DFT results

Calculations on hexagonal BeKAs in P6̄m2 with HSE06 hybrid DFT (remark: doubtful) yield a CBM effective mass of 0.46 m_0.

Calculations on AlN in F-43m (+1.5% uniaxial strain along [001]) with GW (G0W0@HSE06) yield a computed smallest direct gap of 6.407 eV. Experiment gives AlN (F-43m) a smallest direct gap of 5.93 eV (film, spectroscopic ellipsometry).